Computed values

Task: estimate the OFR2 result for cubic BaPbO₃.
Answer: volume 15.8 Å³ per atom
Experiment gives BaPbO3 (C2/m) a volume of 15.47 Å³/atom (diffraction).

Q: What does SevenNet-0 (machine-learned potential) give for Fe3CoMn2 in C2/m?
A: The volume is 10.7 Å³ per atom.

Q: What does GGA-PBEsol give for Sn5SSe3Te in R3m (at 4 GPa)?
A: The volume is 25.0 Å³ per atom.

Task: estimate the WC result for Ge1 Si3 Sr2 Zn4 in P4̄m2 ((001)-plane biaxial strain: +1%).
Answer: volume 19.4 Å³ per atom